Ag₂In₄BiSbTe₄ (space group C222, orthorhombic) by LDA → mean atomic volume 33.2 A^3/atom
BaB6 (space group Pm-3m) by PET-OMat-S (machine-learned potential) → mean atomic volume 11.2 A^3/atom [experiment: volume 11.11 Å³/atom (diffraction)]
FeZn₃O₄ (space group Amm2, orthorhombic), all spins aligned parallel by PBEsol → mean atomic volume 11.9 A^3/atom
FePt₂Ni (space group P4/mmm, tetragonal) by r²SCAN → mean atomic volume 13.5 A^3/atom
NaAlSi (space group P4/nmm, tetragonal), (001) plane strained biaxially by -1% by PET-OMat-S (machine-learned potential) → mean atomic volume 20.7 A^3/atom [experiment: unstrained NaAlSi (P4/nmm): volume 21.03 Å³/atom (diffraction)]
In₄BP₅ (space group R3m, rhombohedral) by r²SCAN+SOC → mean atomic volume 23.0 A^3/atom
In₂AlBSb₄ (space group Amm2, orthorhombic) by r²SCAN → mean atomic volume 29.1 A^3/atom
Pt₅Cu₇ (space group Cmmm, orthorhombic) by SevenNet-l3i5 (machine-learned potential) → mean atomic volume 13.6 A^3/atom
BeCu2GeS4 (space group I-4), -1% biaxial strain in the (001) plane by r²SCAN → mean atomic volume 17.0 A^3/atom
Nb₂P₃ (space group Cmcm, orthorhombic) by PBEsol → mean atomic volume 15.7 A^3/atom
MgHg₂Zn₃Te₆ (space group Pmm2, orthorhombic), P = 3 GPa by HSE06 → mean atomic volume 30.0 A^3/atom
Ni₃Fe (space group Pmmm, orthorhombic) by r²SCAN → mean atomic volume 10.9 A^3/atom [experiment: Ni3Fe (Pm-3m): volume 11.14 Å³/atom (diffraction)]